## CaY3ZnGaSe8 (space group Pmn21), (011) surface
r²SCAN+rVV10 results
γ_surf: 0.67 J/m^2

## Ruddlesden-Popper Sr2TiO4 (space group I4/mmm)
DFT (r2SCAN) results
electronic contribution to the dielectric constant from r2SCAN: 4.54
experiment: electronic permittivity = 4.5 (powder, infrared reflectivity fit)

## S₆Ta₂W (space group No. 12)
DFT (r2SCAN) results
formation energy: -1.02 eV/atom

## F₂KNSr₂ (space group No. 164), (011̄2) surface
DFT (r2SCAN) results
IP: 2.10 eV

## Cl₄Hf (space group No. 13)
G0W0 with spin-orbit coupling results
theoretical band gap Eg: 6.63 eV

## Be₃Te₄Zn (space group No. 215)
hybrid DFT (HSE06) results
theoretical direct band gap: 2.71 eV
theoretical band gap including spin-orbit coupling: 2.40 eV

## BeF₂ (space group No. 166), (0001) surface
r²SCAN+rVV10 results
IP: 10.47 eV

## Al₁₂Co₁₀Li₇Sr (space group No. 129)
DFT (r2SCAN) results
remark: with most of the surface rearranged
elongation of the Wulff shape: 1
particle flatness (Wulff model): 4.14
surface area fraction of the dominant form on the equilibrium crystal shape: 67 %
area-averaged γ of the equilibrium crystal shape (ECS): 0.69 J/m^2
ΔEf (5 nm particle): -0.241 eV/atom

## Zn5Ga16Sn3As24 (space group P2), (001) surface, slab: large
DFT (r2SCAN) results
r2SCAN-calculated hydrogen adsorption energy ΔE_H: -0.74 eV
r2SCAN-calculated oxygen adsorption energy ΔE_O: 1.00 eV
r2SCAN adsorption energy of H relative to that of O: -1.74 eV

## CoNi2 (space group Immm), (110) surface
the study of adsorption in BEEF-vdW (on RPBE's structures) results
Bayesian error estimate σ for the adsorption energy of oxygen (BEEF-vdW): 0.20 eV

## Ga₂O₅Si (space group No. 62)
hybrid DFT (HSE06) results
theoretical direct band gap: 5.50 eV
theoretical band gap including spin-orbit coupling: 5.41 eV
density ρ: 4.55 g/cm³
E_compound − E_competing phases: 19 meV per atom

## KO₆PaSrZr (space group No. 4)
DFT (r2SCAN) results
density ρ: 6.03 g/cm³
E_compound − E_competing phases: 17 meV per atom
E_coh: 6.64 eV/atom

## B₂GdK₃O₆ (space group No. 62)
hybrid DFT (HSE06) results
theoretical direct band gap: 5.18 eV
theoretical band gap including spin-orbit coupling: 5.18 eV

## As₂H₇Si₂ (space group No. 14)
DFT (r2SCAN) results
volume per atom: 16.2 Å^3/atom

## Ca₁₁Ge₂Li₂Mg₂₁O₃₆ (space group No. 156), (0001) surface
DFT (r2SCAN) results
remark: may be polar
γ_surf: 2.01 J/m^2

## Ag₄Ir₄O₁₃ (space group No. 216)
DFT (r2SCAN) results
formation energy: -0.56 eV/atom